Experiment gives CoRh2O4 (Fd-3m) an ordered moment of 3.11 μB (for Co, at 4 K, by neutron diffraction, on a powder).
Q: What does PBEsol give for spinel CoRh₂O₄ (ε_biax = -1% in the (001) plane)?
A: The maximum spin magnetic moment on a single atom is 2.275 μB, the strain energy Es is 1.936 meV per atom and the mean in-plane normal stress in the tension-positive convention is -2.694 GPa.

Task: estimate the optB88-vdW result for AuFeV₂O₇ in C2.
Answer: maximum spin magnetic moment on a single atom 3.896 μB

Task: estimate the WC result for LiMnF3 in R-3c (remark: not the ground state).
Answer: maximum spin magnetic moment on a single atom 4.494 μB

Task: estimate the PBE+U result for Ir3CoO6 in Cmmm.
Answer: maximum spin magnetic moment on a single atom 2.700 μB

Q: What does r2SCAN give for MgVCrO₄ in C2/c?
A: The maximum spin magnetic moment on a single atom is 2.840 μB.

Q: What does LDA give for ZnV2Se4 in Fd-3m?
A: The maximum spin magnetic moment on a single atom is 1.789 μB.

Task: estimate the rev-vdW-DF2 result for CuFeSeTe in Pmm2 (ε_biax = -0.8% in the (001) plane).
Answer: maximum spin magnetic moment on a single atom 2.809 μB, strain energy Es 0.741 meV per atom and mean in-plane normal stress in the tension-positive convention -0.553 GPa

In experiments on MnS2 (pyrite, Pa-3), the ordered moment is 5 μB (for Mn).
Task: estimate the HSE06 result for MnS₂ in Pa-3.
Answer: maximum spin magnetic moment on a single atom 1.125 μB

Q: What does PBE+U give for Eu5Au2In4 in Pbam?
A: The maximum spin magnetic moment on a single atom is 6.760 μB.

Q: What does PBE+U give for RbNiBO₃ in P2₁2₁2₁?
A: The maximum spin magnetic moment on a single atom is 1.780 μB.

Task: estimate the rev-vdW-DF2 result for VMnFe₄ in P-6m2 (ε_biax = +3% in the (0001) plane) (remark: doubtful).
Answer: maximum spin magnetic moment on a single atom 3.015 μB

Task: estimate the PBE+D3(BJ) result for CeO in R3m (at 3 GPa) (remark: not the ground state).
Answer: maximum spin magnetic moment on a single atom 0.676 μB

Q: What does PBE+U give for NaMn₂F₆ in P321?
A: The maximum spin magnetic moment on a single atom is 4.640 μB.

Experimentally, LiFeS2O8 (P21/c) has an ordered moment of 4.33 μB (for Fe, 1.85 K, neutron powder diffraction).
Task: estimate the PBEsol result for LiFeS₂O₈ in C2/m.
Answer: maximum spin magnetic moment on a single atom 4.027 μB

When InCrO3 (Pnma) is measured, the ordered moment is 2.5 μB (for Cr, 1.5 K, neutron powder diffraction).
Q: What does PBE give for InCrO3 in Pna21 (spins ferromagnetic)?
A: The maximum spin magnetic moment on a single atom is 2.403 μB.

Q: What does PBE give for Sc₄Mn₂In₅ in Ibam?
A: The maximum spin magnetic moment on a single atom is 3.110 μB.

Q: What does PBE give for PrHg₂ in P6/mmm (remark: not the ground state)?
A: The maximum spin magnetic moment on a single atom is 2.208 μB.

Q: What does HSEsol give for a sheet of VSeTe (on the lattice of MoSeTe)?
A: The maximum spin magnetic moment on a single atom is 1.310 μB.

Q: What does r2SCAN give for FeAl₄O₇ in Cmcm?
A: The maximum spin magnetic moment on a single atom is 3.660 μB.

Q: What does PBEsol give for Mn₃HgSTe₃ in P3m1 (cell parameters taken from Mg₃HgSTe₃)?
A: The maximum spin magnetic moment on a single atom is 4.416 μB.

Q: What does PBEsol give for NaLiMn₃O₆ in C2?
A: The maximum spin magnetic moment on a single atom is 3.517 μB.

Q: What does PBE give for SrPbNd4O8 in Amm2 (+3% biaxial strain in the (010) plane, other dimensions held)?
A: The maximum spin magnetic moment on a single atom is 2.901 μB and the mean in-plane normal stress in the tension-positive convention is 5.099 GPa.

In the lab, unstrained NiO (rhombohedral, R-3m) shows an ordered moment of 2 μB (for Ni, neutron diffraction).
Q: What does LDA+U give for NiO in R-3m (uniaxial strain ε = +3% along [11-20])?
A: The maximum spin magnetic moment on a single atom is 1.711 μB.

Experiment gives LiMnPO4 (olivine, Pnma) an ordered moment of 4.29 μB (for Mn).
Q: What does PW91 give for LiMnPO₄ in Fdd2 (remark: not the ground state)?
A: The maximum spin magnetic moment on a single atom is 4.572 μB and the E − E(Pnma) is 39.06 meV per atom.